First-principles data

We ran PET-OMat-S (machine-learned potential) on AuCuSc (Cmcm, orthorhombic) and found that its formation energy is -0.53 eV/atom.
We ran PBEsol+D3 on CrB-type calcium monosilicide (Cmcm, orthorhombic) and found that its volume is 22.6 Å³/atom. Experiment gives CaSi (Cmcm) a volume of 24.22 Å³/atom (diffraction).
We ran LDA on LaRhH6 (R-3m) (remark: without LO-TO splitting) and found that its highest zone-center phonon is 1934 cm-1.
We ran MACE-MPA-0 (machine-learned potential) on Zr2PdPt3Al2 (P3m1) and found that its bulk modulus is 174 GPa.
When CGaNbTi (P-3m1, trigonal) is calculated with optB88-vdW, the formation energy is -0.71 eV/atom.
When wurtzite zinc telluride is calculated with HSE06, the volume is 29.0 Å³/atom. Experiment gives it a volume of 27.59 Å³/atom (diffraction).
We ran LDA on LiNaO$_4$SiSr (I-4, tetragonal) (-2% biaxial strain in the (001) plane) and found that its mean electronic relative permittivity is 3.009, its long-wavelength refractive index (mean over directions) is 1.735 and its birefringence (extraordinary less ordinary index) is 0.021.
We ran PBEsol on ClK$_2$ORb (P4/mbm, tetragonal) and found that its electron effective mass is 0.38 m_e.
We ran PBEsol on AuGa$_2$La$_3$ (P4/mmm, tetragonal) (-0.75% biaxial strain in the (001) plane) (remark: without LO-TO splitting) and found that its highest zone-center phonon is 132 cm-1.
We ran MACE-MPA-0 (machine-learned potential) on CrCu$_2$Pd (P4/mmm, tetragonal) and found that its bulk modulus is 135 GPa.
When TiTa2Ru (F-43m) (at 9 GPa) is calculated with MS2, the computed band gap is 0.00 eV.
When Mo$_2$Rh$_3$RuSi$_2$ (I4mm, tetragonal) (-0.8% uniaxial strain along [110]) is calculated with HSE06, the computed band gap is 0.00 eV.
We ran r2SCAN on KSSeY (R3m, rhombohedral) and found that its formation energy is -2.14 eV/atom.
We ran HSE06 on MnO (Cmc21) (-3% biaxial strain in the (001) plane) and found that its computed band gap is 1.93 eV. Experiment gives unstrained MnO (Fm-3m) a band gap of 3.6 eV.
When CsRbZn2As2 (P-3m1) is calculated with r2SCAN, the volume is 29.6 Å³/atom.
When Fe3Rh (Pm-3m) is calculated with r2SCAN (remark: not the ground state), the volume is 12.9 Å³/atom.